Compound & Space group & System & experimental value & Theory & Remark & Result \\
\hline
zinc-blende indium monophosphide(110) & F-43m & 8.4 Å film & electron affinity = 4.38 eV (single crystal, (110) face, photoelectric threshold minus gap) & PBE+D3(BJ) & - & electron affinity 4.03 eV \\
GaAl2N3 & P2 & O substituting for N (next to 2 Al and 2 Ga), 1 in 12 & - & LDA & doubtful: it includes the strain energy of another functional's geometry & substitution energy -0.75 eV \\
ZnMgSe$_{2}$(11-20) & R3m & 8.3 Å film & - & LAK & - & electron affinity 3.40 eV \\
wurtzite tin monocarbide & - & - & - & PET-OMat-S (machine-learned potential) & - & volume 16.4 Å³ per atom \\
AlInSc$_{3}$N$_{5}$(010) & Imm2 & 4.5 Å film & - & revTPSS & - & ionization potential 3.86 eV \\
Ga$_{3}$AlAs$_{4}$ & Pm-3m & - & - & PBE & - & volume 19.4 Å³ per atom \\
WSTe & P6$_{3}$mc & two-dimensional crystal, 2 layers & - & PBE+D3(BJ) & doubtful & ionization potential 3.14 eV \\
Ga2Al3Sb5 & Imm2 & neutral Al-on-Sb antisite (next to 4 Al), 30-atom cell & - & r2SCAN & - & mean outward shift of the defect site's first shell of neighbours -0.095 Å; largest shift of a host atom 0.116 Å \\
In₂AsBr₃ & P4/mmm, no. 123 & - & - & PBEsol & - & lattice constant a 5.643 Å; lattice constant c 5.463 Å; density 5.195 g/cm³; mean distance to the nearest neighbour 2.761 Å; mean distance from In to its 6 nearest neighbours 2.792 Å \\
Zn$_{3}$MgO$_{4}$(010) & Amm2 & 3.9 Å film & - & rigid-ion Morse (force field) & - & surface energy 3.05 J/m² \\
MoPt2-type Pt$_{2}$V(001) & Immm & 4.2 Å film & - & WC & doubtful: it includes the strain energy of another functional's geometry & surface energy 2.71 J/m² \\
AlGaNP(11-20) & P3m1 & 5.3 Å film & - & PBE & - & electron affinity 4.40 eV \\
Sn$_{2}$Ge$_{3}$Si$_{3}$ & P3m1 & - & - & r2SCAN & - & lattice constant a 4.107 Å; lattice constant c 13.46 Å \\
CuAgBr$_{2}$(11-20) & P3m1 & 8.3 Å film & - & PET-OMat-S (machine-learned potential) & - & surface energy 0.02 J/m² \\
phenacite-type trigermanium tetranitride(0001) & - & 6.2 Å film & - & PBE & - & electron affinity 4.93 eV \\
β-TaNO & P21/c & (001) surface, 7.6 Å film & - & LDA & - & mean distance to the nearest neighbour 1.945 Å; distance between the film's outermost nuclei 7.230 Å; shortest distance between two atoms 1.900 Å \\
Cd$_{2}$BeSSe$_{2}$(010) & Imm2 & 12.3 Å film & - & PBE & - & mean distance to the nearest neighbour 2.351 Å; distance between the film's outermost nuclei 10.20 Å; shortest distance between two atoms 2.218 Å \\
Sn$_{2}$SiGeO$_{8}$ & Pmmm & - & - & r2SCAN & doubtful: it includes the strain energy of another functional's geometry & formation energy -1.97 eV per atom \\
Al$_{3}$CuLa & I4mm & - & - & PBEsol & - & formation energy -0.47 eV per atom \\
Nb$_{3}$TaAl$_{4}$O$_{16}$ & Immm & point defect $\mathrm{V_{Al}}$ (q = 0) (site 2 of 2), 24-atom cell & - & r2SCAN & - & net spin moment of the cell 3 μB; largest spin moment on one atom 0.466 μB \\
hafnium zirconate & C2/m & - & - & PBEsol & doubtful: it includes the strain energy of another functional's geometry & formation energy -3.60 eV per atom \\
gallium sesquioxide(11-20) & R-3 & 7.6 Å film & - & PBE & - & ionization potential 7.72 eV \\
cuprite (red copper oxide) & - & (111) surface plane, 7.5 Å film & Cu2O (cuprite, Pn-3m): electron affinity = 3.1 eV (300 K, approximate value) & LDA & - & electron affinity 4.72 eV \\
NiFe$_{2}$(0001) & P-3m1 & 12.1 Å film & - & LDA & doubtful: it includes the strain energy of another functional's geometry & surface energy 3.22 J/m² \\
Si2P2S & Cmc21 & neutral P vacancy, 30-atom cell, from the pure elements & - & PBEsol & - & formation energy 2.40 eV \\
AgAuNa$_{6}$O$_{4}$ & Cmmm & - & - & WC & doubtful: it includes the strain energy of another functional's geometry & formation energy -1.10 eV per atom \\
Bi$_{2}$Al$_{2}$Te$_{3}$ & R-3m & point defect $\mathrm{Br_{Te}}$ (3-fold site), 1 in 12 & - & PBEsol & - & lattice constant a 4.070 Å; lattice constant c 42.00 Å; mean distance from the doped site to its 3 nearest neighbours 2.755 Å; change in volume per atom 0.678 % \\
titanium digermanide(010) & Immm & 8.8 Å film & - & PET-OMat-S (machine-learned potential) & - & surface energy 1.35 J/m² \\
Bi4S3Se3 & Pm & sheet, 2 layers & - & PBE0@PBE & doubtful & electron affinity 3.87 eV \\
In3Al2Sb5 & Imm2 & - & - & PBE & - & formation energy -0.13 eV per atom \\
SnSi5C6 & P3m1 & neutral Si-on-Sn antisite, 48-atom cell & - & PBE+D3(BJ) & - & calculated widest gap near the Fermi level 1.283 eV; calculated gap between filled and empty levels 1.283 eV \\
hcp cobalt metal & - & - & volume = 11.08 Å³/atom (diffraction) & EAM (force field) & - & volume 11.1 Å³ per atom \\